face-centered cubic Rh; PBEsol; single-crystal elastic constant C44 214.7 GPa; vs experiment: C44 = 184 GPa (single crystal)
ScInN2 (space group P4/mmm); LDA (remark: without LO-TO splitting); highest-frequency Γ mode without LO–TO splitting 524 1/cm
ordered Sc0.5Ga0.5N (space group P4/mmm); PBEsol (remark: without LO-TO splitting); highest-frequency Γ mode without LO–TO splitting 552 1/cm
SiHfSe4 (space group Cmmm); PBE; ΔEf -0.61 eV per atom
Ni2SO (space group P4/mmm); PBE (remark: doubtful); electronic DOS in a window of about ±0.2 eV centered on the Fermi energy 0.800 states/eV per atom; ⟨vF⟩ 4.723 10⁵ m/s; polycrystalline shear modulus in the Voigt-Reuss-Hill approximation 45.30 GPa; Young's modulus (Voigt–Reuss–Hill average) 124.3 GPa; single-crystal elastic constant C11 219.0 GPa; single-crystal elastic constant C12 162.8 GPa
ordered Hg0.25Zn0.75S (space group P3m1); PET-MAD-S 1.6+D3(BJ) (machine-learned potential); polycrystalline shear modulus in the Voigt-Reuss-Hill approximation 25.65 GPa; Young's modulus (Voigt–Reuss–Hill average) 68.75 GPa; single-crystal elastic constant C11 104.2 GPa; single-crystal elastic constant C12 54.37 GPa; single-crystal elastic constant C13 47.75 GPa; single-crystal elastic constant C33 140.1 GPa
W3SnS5Se3 (space group P3m1), -4.5% axial strain in the [11-20] direction; GFN1-xTB (tight binding) (remark: doubtful: it relaxed to a cell whose proportions differ from the given one's by over 8%); electronic DOS in a window of about ±0.4 eV centered on the Fermi energy 0.189 states/eV per atom; strain energy 18.18 meV per atom; applied uniaxial stress (σ > 0 for tension) -6.889 GPa
wurtzite AlAs; GW (G0W0 from PBE); calculated VBM–CBM gap 2.37 eV; vs experiment: AlAs (phase not stated): band gap = 2.2 eV (at 0 or 4 K)
Ca3AsSb (space group Pm-3m); PET-OMat-S (machine-learned potential); lowest zone-centre optic mode frequency (negative when imaginary) -60.65 1/cm
Heusler FeCo2Si, (001) biaxial strain, ε = -1%; PBE; calculated VBM–CBM gap 0.00 eV
Te (space group Pm-3m), (110) biaxial strain, ε = +0.75%; MACE-MPA-0 (machine-learned potential); V/N 32.8 Å³/atom; vs experiment: unstrained Te (P3221): volume = 33.77 Å³/atom (diffraction)
HfSnS4 (space group P-3m1); PBE+D3(BJ); bulk modulus B0 38 GPa
NaCl-type ZnTe; PBEsol; V/N 22.7 Å³/atom; vs experiment: ZnTe (F-43m): volume = 28.22 Å³/atom (diffraction)
VSiC2 (space group R3m); PET-MAD-S 1.6 (machine-learned potential); polycrystalline shear modulus in the Voigt-Reuss-Hill approximation 102.2 GPa; Young's modulus (Voigt–Reuss–Hill average) 265.6 GPa; single-crystal elastic constant C11 384.3 GPa; single-crystal elastic constant C12 112.8 GPa; single-crystal elastic constant C13 155.4 GPa; single-crystal elastic constant C33 366.3 GPa
Nb2CN (space group P4/mmm), (001) biaxial strain, ε = +1%; PET-OMAD-S (machine-learned potential); strain energy 4.413 meV per atom; mean biaxial stress (tension positive) 6.253 GPa
Mg2HgO3 (space group Immm); PBEsol (remark: doubtful: it includes the strain energy of another functional's geometry); ΔEf -1.98 eV per atom
MnO2 (space group P42nm), (001) biaxial strain, ε = +3%; r2SCAN (remark: doubtful); strain energy 20.34 meV per atom
NiAg (space group R-3m), +1.5% uniaxial strain along [0001], other dimensions held; PBEsol; lowest zone-centre optic mode frequency (negative when imaginary) 106.5 1/cm
NbTi2TaGe4 (space group Pmmm), pressurized to 16 GPa; PBE; V/N 15.2 Å³/atom
cubic double perovskite La2MnCoO6 (space group Fm-3m); PBE; electronic DOS in a window of about ±0.2 eV centered on the Fermi energy 0.467 states/eV per atom; largest single-site spin moment (m_max) 2.555 μ_B
δ′-NbN; PET-OMat-S (machine-learned potential) (remark: without LO-TO splitting); highest-frequency Γ mode without LO–TO splitting 643 1/cm
LiPN2 (space group I-42d), -1.5% biaxial strain in the (001) plane; PET-MAD-S 1.6 (machine-learned potential); strain energy 2.054 meV per atom; mean biaxial stress (tension positive) -2.403 GPa
ScHf2TaO8 (space group I-4), biaxially strained by +3% in the (001) plane, cell otherwise fixed; PBE; effective mass of electrons 1.79 m0
ordered Hf0.5Zr0.5O2 (space group Pc); LDA; a 5.065 angstrom; b lattice parameter 5.159 angstrom; length of lattice vector c 5.220 angstrom; density 8.239 g/cm³; mean nearest-neighbor separation 2.062 angstrom; β (conventional cell) 99.51 degrees
CoMnP (space group P-62m), +1.5% [1-100] uniaxial strain, lateral dimensions fixed; PBEsol; magnetic moment 0.99 Bohr magnetons per atom; vs experiment: unstrained CoMnP (Pnma): net moment = 1.01 μB/atom (from the magnetisation)
ScTiSO6 (space group P312); PBE; V/N 10.5 Å³/atom
calcite-type FeBO3 (space group R-3c); PBEsol (remark: not the ground state); lowest zone-centre optic mode frequency (negative when imaginary) 196.1 1/cm
bcc Bi; PBEsol; V/N 30.2 Å³/atom; vs experiment: Bi (R-3m): volume = 35.07 Å³/atom (78 K, diffraction)
Mg14SiBi (space group Amm2), (001) biaxial strain, ε = +1.5%; PET-OMAD-S (machine-learned potential); strain energy 2.135 meV per atom; mean biaxial stress (tension positive) 0.995 GPa
AgInAsCl (space group P3m1), biaxially strained by +2% in the (0001) plane, cell otherwise fixed; PBEsol; strain energy 6.857 meV per atom; mean biaxial stress (tension positive) 1.917 GPa
Fe3CoB4 (space group Pc); PBEsol; V/N 7.8 Å³/atom
NbWMo2S8 (space group Imm2), (010) biaxial strain, ε = -1.5%; PBE+D3(BJ); V/N 17.1 Å³/atom